DFT results

Ba$_2$In$_2$Se$_5$ (Pbca)
functional: DFT-r2SCAN
energy of formation: -1.5 eV/atom

eitelite Na$_2$Mg(CO$_3$)$_2$
functional: optB86b-vdW
energy of formation: -2.0 eV/atom

alpha-germanium(II) sulfide
functional: optB86b-vdW
energy of formation: -0.3 eV/atom
experimental value: formation enthalpy = -69 kJ/mol (orthorhombic)

C14 ScMn$_2$ (P6$_3$/mmc)
functional: DFT-r2SCAN
energy of formation: -0.1 eV/atom

tetragonal Heusler Rh$_2$FeSn
functional: DFT-PBE
energy of formation: -0.3 eV/atom

Ba2ZrS4 (I4/mmm)
functional: HSEsol
energy of formation: -2.2 eV/atom

cubic zirconium oxide (Fm-3m)
functional: r2SCANh
energy of formation: -3.7 eV/atom
experimental value: ZrO2 (monoclinic, P21/c): formation enthalpy = -1094.8 kJ/mol (298 K)

rhombohedral bismuth(III) telluride
functional: HSE06+D3
energy of formation: -0.3 eV/atom
experimental value: formation enthalpy = -77.4 kJ/mol (298 K)

zinc dibromide (I4$_1$/acd)
functional: PET-OMat (a learned potential that was trained on PBE), at its own relaxed structure and not DFT's
energy of formation: -0.9 eV/atom
experimental value: formation enthalpy = -328.7 kJ/mol (298 K)

hercynite (iron(II) aluminate)
functional: DFT-r2SCAN
energy of formation: -2.7 eV/atom
experimental value: formation enthalpy = -472.18 kcal/mol (298 K)

GdPd (Cmcm)
functional: vdW-DF-cx
energy of formation: -0.9 eV/atom
experimental value: formation enthalpy = -165 kJ/mol (by direct synthesis calorimetry)

CsCl-type YIr
functional: DFT-r2SCAN
energy of formation: -0.9 eV/atom
experimental value: formation enthalpy = -132 kJ/mol (powder, direct synthesis calorimetry at 1473 K)

sillenite bismuth silicon oxide
functional: DFT-HSE06
energy of formation: -1.3 eV/atom

Na2CdGe2S6 (Cc)
functional: OFR2
energy of formation: -0.7 eV/atom

AuCu3-type LuPt$_3$
functional: DFT-r2SCAN
energy of formation: -1.1 eV/atom

thallium gallium ditelluride (I4/mcm)
functional: PBE+D3
energy of formation: -0.3 eV/atom

pyrite-type zinc disulfide
functional: r2SCANh
energy of formation: -0.5 eV/atom

Ba2TiO4 (P21/c)
functional: rVV10
energy of formation: -3.2 eV/atom
experimental value: formation enthalpy = -2243 kJ/mol

Nb$_3$Ir (Pm-3n)
functional: revPBE+D3
energy of formation: -0.4 eV/atom

antifluorite potassium monoxide (Fm-3m)
functional: MACE-MPA-0 (a learned potential that was trained on PBE), at its own relaxed structure and not DFT's
energy of formation: -1.0 eV/atom
experimental value: formation enthalpy = -363 kJ/mol, or -1.25 eV/atom (cubic)

AuCu3-type YPd$_3$
functional: PBE0
energy of formation: -1.0 eV/atom
experimental value: formation enthalpy = -316 kJ/mol (give or take 0.067, by direct synthesis calorimetry)

Sr$_2$CaWO$_6$ (P2$_1$/c)
functional: DFT-r2SCAN
energy of formation: -3.1 eV/atom

europium hexaboride (Pm-3m)
functional: B3LYP
energy of formation: -0.5 eV/atom

magnesium aluminum oxide spinel (Fd-3m)
functional: optB88-vdW
energy of formation: -3.3 eV/atom
experimental value: formation enthalpy = -549.5 kcal/mol (spinel, 298.15 K, activity-corrected Al-Mg melt equilibrium)

trinickel tellurate (R3)
functional: optB88-vdW
energy of formation: -1.0 eV/atom
experimental value: formation enthalpy = -1265 kJ/mol (powder, 298 K, transpiration vapour pressure)

otavite (cadmium(II) carbonate) (R-3c)
functional: PET-OMATPES (a learned potential that was trained on r2SCAN), at its own relaxed structure and not DFT's
energy of formation: -1.5 eV/atom
experimental value: formation enthalpy = -178.2 kcal/mol (298 K)

ZnTa2O6 (P42/mnm)
functional: r2SCAN+rVV10, corrected for spin-orbit coupling
energy of formation: -2.8 eV/atom

chalcopyrite cadmium tin diarsenide
functional: revPBE+D3
energy of formation: 0.0 eV/atom
experimental value: formation enthalpy = -60.7 kJ/mol

Tl$_3$CuNb$_2$Se$_{12}$ (P2$_1$/c)
functional: SCAN
energy of formation: -0.5 eV/atom

C15 ZrMo$_2$ (Fd-3m)
functional: DFT-HSE06
energy of formation: -0.1 eV/atom
experimental value: formation enthalpy = -17.4 kJ/mol (powder, high-temperature direct synthesis calorimetry)

beta-ruthenium tetraphosphide (P-1)
functional: DFT-PBEsol
energy of formation: -0.5 eV/atom

titanium(II) bromide (P-3m1)
functional: DFT-PBE
energy of formation: -1.1 eV/atom
experimental value: formation enthalpy = -407 kJ/mol (298 K)